Computed values

Mn-Co-In compound Mn2CoIn (space group F-43m) by PBEsol+SOC (remark: not the ground state) -> mean density of states in a window of roughly ±0.2 eV centred on EF 0.600 states/eV per atom, largest local magnetic moment (spin contribution) 3.446 μB, maximum absolute local orbital moment 0.065 μB
ordered W0.5Mo0.5Ge2 (space group C2/m) by PBEsol -> mean density of states in a window of roughly ±0.2 eV centred on EF 0.261 states/eV per atom
Sr-Ag-In compound SrAgIn (space group Imm2), -2.25% (001) biaxial strain by HSE12s -> mean density of states in a window of roughly ±0.2 eV centred on EF 0.517 states/eV per atom, strain energy Es 6.193 meV/atom, mean in-plane stress (negative in compression) -1.394 GPa
tantalum carbide (TaC) (space group Cmcm), in the TaB lattice by AM05 -> mean density of states in a window of roughly ±0.2 eV centred on EF 0.492 states/eV per atom, avg. Fermi velocity vF 6.335 10⁵ m/s
Zr-Ti-Pd compound ZrTi2Pd (space group P4/mmm) by r²SCAN+rVV10 -> mean density of states in a window of roughly ±0.2 eV centred on EF 0.944 states/eV per atom, avg. Fermi velocity vF 2.895 10⁵ m/s, direction-averaged Drude plasma frequency 3.885 eV, Drude ħω_p (ab-plane component) 4.236 eV, bare c-axis plasma frequency ωp,c 3.067 eV, ⟨ρλ⟩ (orientational average) 11.50 10⁻¹⁶ Ω m²
V6IrNi (space group Pm-3) by SCAN -> mean density of states in a window of roughly ±0.2 eV centred on EF 0.947 states/eV per atom
Ba-Au-Ga compound BaAuGa3 (space group I4mm) by HISS -> mean density of states in a window of roughly ±0.2 eV centred on EF 0.335 states/eV per atom
lanthanum zinc silicide (La2ZnSi) (space group Fm-3m) by r2SCAN -> mean density of states in a window of roughly ±0.2 eV centred on EF 0.596 states/eV per atom, avg. Fermi velocity vF 4.151 10⁵ m/s, direction-averaged Drude plasma frequency 3.835 eV, ⟨ρλ⟩ (orientational average) 19.48 10⁻¹⁶ Ω m²
hexagonal HfB2, [11-20] axis strained uniaxially by -1.5% by HSE06 -> mean density of states in a window of roughly ±0.2 eV centred on EF 0.086 states/eV per atom, strain energy Es 4.341 meV/atom, uniaxial stress (tension positive) -9.481 GPa
gold antimonide (AuSb) (space group Cmcm) by BEEF-vdW -> mean density of states in a window of roughly ±0.2 eV centred on EF 0.432 states/eV per atom, avg. Fermi velocity vF 7.316 10⁵ m/s
B19 TiAu (space group Pmma), -1% biaxial strain in the (100) plane by AM05+SOC -> mean density of states in a window of roughly ±0.2 eV centred on EF 1.116 states/eV per atom, largest local magnetic moment (spin contribution) 0.409 μB, maximum absolute local orbital moment 0.003 μB [experimental value: unstrained TiAu (orthorhombic Pmma): ordered moment = 0.15 μB (for Ti, neutron diffraction)]
MgY3O (space group Pm-3m), on the lattice of MgSc3O by TM -> mean density of states in a window of roughly ±0.2 eV centred on EF 0.561 states/eV per atom
ordered Hf0.5Zr1.5SnN (space group P3m1) by r²SCAN+rVV10 -> mean density of states in a window of roughly ±0.2 eV centred on EF 0.408 states/eV per atom
W-Co-Cu-Al compound WCoCuAl (space group P4mm) by SOGGA -> mean density of states in a window of roughly ±0.2 eV centred on EF 0.569 states/eV per atom, avg. Fermi velocity vF 3.467 10⁵ m/s
indium scandium oxide (InScO2) (space group R-3m) by SCAN -> mean density of states in a window of roughly ±0.2 eV centred on EF 0.233 states/eV per atom, avg. Fermi velocity vF 3.803 10⁵ m/s
Si3C (space group P3m1), P = 20 GPa by HISS (remark: doubtful: the cell's symmetry or starting geometry may have kept it from a lower structure) -> mean density of states in a window of roughly ±0.2 eV centred on EF 0.252 states/eV per atom, avg. Fermi velocity vF 10.19 10⁵ m/s